Computed values

Task: estimate the PET-OMat-S (machine-learned potential) result for rhombohedral tantalum molybdenum nitride TaMoN [R3m, #160].
Answer: Voigt–Reuss–Hill shear modulus 72.01 GPa, Young's modulus (Voigt–Reuss–Hill average) 197.4 GPa, elastic stiffness constant C$_{11}$ 344.4 GPa, elastic stiffness constant C$_{12}$ 197.1 GPa, elastic stiffness constant C$_{13}$ 205.8 GPa and elastic stiffness constant C$_{33}$ 388.2 GPa

Q: What does PET-OMAD-S+D3(BJ) (machine-learned potential) give for tetragonal InAl$_{2}$As$_{2}$Sb [I$\bar{4}$m2, #119]?
A: The Voigt–Reuss–Hill shear modulus is 28.78 GPa, the Young's modulus (Voigt–Reuss–Hill average) is 74.67 GPa, the elastic stiffness constant C$_{11}$ is 107.3 GPa, the elastic stiffness constant C$_{12}$ is 27.29 GPa, the elastic stiffness constant C$_{13}$ is 49.25 GPa and the elastic stiffness constant C$_{33}$ is 87.02 GPa.

Measurements on HgTe (F-43m) find a shear modulus of 14.7 GPa, a Young's modulus of 39.4 GPa (290 K, Hill average from single-crystal stiffnesses), a C11 of 53.61 GPa (sphalerite, 300 K), a C12 of 38.1 GPa (zincblende, 290 K), a C44 of 22.2 GPa and a Poisson's ratio of 0.344 (isotropic average of measured elastic constants).
Q: What does DFT (PBEsol) give for coloradoite (mercury(II) telluride)?
A: The Voigt–Reuss–Hill shear modulus is 13.99 GPa, the Young's modulus (Voigt–Reuss–Hill average) is 37.78 GPa, the elastic stiffness constant C$_{11}$ is 52.57 GPa, the elastic stiffness constant C$_{12}$ is 37.02 GPa, the elastic stiffness constant C$_{44}$ is 20.72 GPa and the ν$_{H}$ is 0.351.

Measurements on AlSb (F-43m) find a shear modulus of 33 GPa (polycrystal, 298 K), a Young's modulus of 83 GPa (polycrystal, 298 K), a C11 of 89.39 GPa (sphalerite, 300 K, ultrasonic wave propagation), a C12 of 43.41 GPa (zinc blende, 300 K), a C44 of 41.6 GPa (300 K) and a Poisson's ratio of 0.268 (isotropic average of measured elastic constants).
Task: estimate the DFT (PBE) result for aluminium antimonide (AlSb).
Answer: Voigt–Reuss–Hill shear modulus 28.83 GPa, Young's modulus (Voigt–Reuss–Hill average) 72.45 GPa, elastic stiffness constant C$_{11}$ 76.73 GPa, elastic stiffness constant C$_{12}$ 36.03 GPa, elastic stiffness constant C$_{44}$ 36.41 GPa and ν$_{H}$ 0.257

As measured, CdS (P63mc) has a Poisson's ratio of 0.364 (isotropic average of measured elastic constants). As measured, CdS (hexagonal, P63mc) has a shear modulus of 15 GPa (293 K, polycrystal average from single-crystal data) and a Young's modulus of 42 GPa (293 K, polycrystal average from single-crystal data). As measured, CdS (hexagonal, point group 6mm, P63mc) has a longitudinal speed of sound of 4500 m/s (single crystal, extensional mode).
Q: What does DFT (PBEsol) give for zinc-blende CdS [F-43m]?
A: The Voigt–Reuss–Hill shear modulus is 17.68 GPa, the Young's modulus (Voigt–Reuss–Hill average) is 48.42 GPa, the E − E$_{WZ}$ is 1.44 meV atom⁻¹, the ν$_{H}$ is 0.370 and the aggregate compressional wave velocity V$_{P}$ is 4.205 km/s.

Q: What does PET-OMat-S (machine-learned potential) give for tetragonal tantalum niobium carbide Ta$_{3}$NbC$_{4}$ [P4/mmm, #123]?
A: The Voigt–Reuss–Hill shear modulus is 174.8 GPa, the Young's modulus (Voigt–Reuss–Hill average) is 441.2 GPa, the elastic stiffness constant C$_{11}$ is 532.0 GPa, the elastic stiffness constant C$_{12}$ is 254.2 GPa, the elastic stiffness constant C$_{13}$ is 142.1 GPa and the elastic stiffness constant C$_{33}$ is 639.1 GPa.

Q: What does DFT (PBEsol) give for Si2CSn [Fmm2] (+2% uniaxial strain along [001])?
A: The Voigt–Reuss–Hill shear modulus is 52.34 GPa, the Young's modulus (Voigt–Reuss–Hill average) is 132.5 GPa, the E$_{strain}$ is 3.229 meV atom⁻¹, the uniaxial stress (tension positive) is 2.903 GPa, the ν$_{H}$ is 0.266 and the aggregate compressional wave velocity V$_{P}$ is 6.297 km/s.

Task: estimate the PET-OMAD-S (machine-learned potential) result for cubic indium mononitride (InN) [F$\bar{4}$3m, #216].
Answer: Voigt–Reuss–Hill shear modulus 51.71 GPa, Young's modulus (Voigt–Reuss–Hill average) 137.0 GPa, elastic stiffness constant C$_{11}$ 170.1 GPa, elastic stiffness constant C$_{12}$ 110.9 GPa, elastic stiffness constant C$_{44}$ 75.15 GPa and max. Γ phonon freq. (computed cell) 556.7 cm-1

Experiment gives Ba (Im-3m) a shear modulus of 4.8 GPa, a Young's modulus of 12.8 GPa (bcc), a C11 of 12.6 GPa (single crystal), a C12 of 8 GPa (single crystal), a C44 of 9.5 GPa (single crystal) and a Poisson's ratio of 0.28 (bcc).
Task: estimate the PET-OMAD-S (machine-learned potential) result for Ba [Im-3m].
Answer: Voigt–Reuss–Hill shear modulus 5.20 GPa, Young's modulus (Voigt–Reuss–Hill average) 12.42 GPa, elastic stiffness constant C$_{11}$ 12.89 GPa, elastic stiffness constant C$_{12}$ 3.67 GPa, elastic stiffness constant C$_{44}$ 5.64 GPa and ν$_{H}$ 0.193

Q: What does DFT (PBEsol) give for K4TeSe [P4/mmm]?
A: The Voigt–Reuss–Hill shear modulus is 7.69 GPa, the Young's modulus (Voigt–Reuss–Hill average) is 19.83 GPa, the max. Γ phonon freq. (computed cell) is 149.0 cm-1, the mixing energy relative to K$_{2}$Te and K$_{2}$Se in the Fm$\bar{3}$m structure is 7.799 meV atom⁻¹, the ν$_{H}$ is 0.289 and the aggregate compressional wave velocity V$_{P}$ is 3.230 km/s.

Measurements on TiSi (Pnma) find a Young's modulus of 255 GPa (polycrystal, nanoindentation at 50 mN).
Task: estimate the PET-OMAD-S (machine-learned potential) result for FeB-type titanium monosilicide [Pnma, #62].
Answer: Voigt–Reuss–Hill shear modulus 96.71 GPa, Young's modulus (Voigt–Reuss–Hill average) 237.4 GPa, ν$_{H}$ 0.227, aggregate compressional wave velocity V$_{P}$ 7.939 km/s, transverse sound velocity v$_{t}$ of the polycrystalline aggregate 4.717 km/s and elastic Debye temperature θ$_{D}$ 637.6 K

Task: estimate the MACE-MPA-0 (machine-learned potential) result for tetragonal TiAg$_{3}$ intermetallic [P4/mmm, #123].
Answer: Voigt–Reuss–Hill shear modulus 25.53 GPa, Young's modulus (Voigt–Reuss–Hill average) 69.99 GPa, elastic stiffness constant C$_{11}$ 128.0 GPa, elastic stiffness constant C$_{12}$ 54.47 GPa, elastic stiffness constant C$_{13}$ 83.37 GPa and elastic stiffness constant C$_{33}$ 120.0 GPa

Q: What does PET-OMat-S (machine-learned potential) give for tetragonal GaB$_{2}$As$_{2}$Sb [I$\bar{4}$m2, #119]?
A: The Voigt–Reuss–Hill shear modulus is 61.78 GPa, the Young's modulus (Voigt–Reuss–Hill average) is 150.2 GPa, the elastic stiffness constant C$_{11}$ is 174.4 GPa, the elastic stiffness constant C$_{12}$ is 26.90 GPa, the elastic stiffness constant C$_{13}$ is 57.03 GPa and the elastic stiffness constant C$_{33}$ is 163.0 GPa.

Task: estimate the DFT (PBEsol) result for Sr2NH [R-3m].
Answer: Voigt–Reuss–Hill shear modulus 31.53 GPa, Young's modulus (Voigt–Reuss–Hill average) 76.48 GPa, elastic stiffness constant C$_{11}$ 107.9 GPa, elastic stiffness constant C$_{12}$ 26.72 GPa and elastic stiffness constant C$_{13}$ 20.09 GPa

Task: estimate the PET-OMat-S (machine-learned potential) result for tetragonal TiAgCu$_{2}$ intermetallic [I$\bar{4}$m2, #119].
Answer: Voigt–Reuss–Hill shear modulus 31.04 GPa, Young's modulus (Voigt–Reuss–Hill average) 86.03 GPa, elastic stiffness constant C$_{11}$ 139.4 GPa, elastic stiffness constant C$_{12}$ 126.0 GPa, elastic stiffness constant C$_{13}$ 113.0 GPa and elastic stiffness constant C$_{33}$ 147.2 GPa

Task: estimate the DFT (PBEsol) result for trigonal scandium aluminum nitride Sc$_{2}$AlN$_{3}$ [P$\bar{3}$m1, #164].
Answer: Voigt–Reuss–Hill shear modulus 157.6 GPa, Young's modulus (Voigt–Reuss–Hill average) 383.4 GPa, elastic stiffness constant C$_{11}$ 452.4 GPa, elastic stiffness constant C$_{12}$ 124.8 GPa and elastic stiffness constant C$_{13}$ 97.32 GPa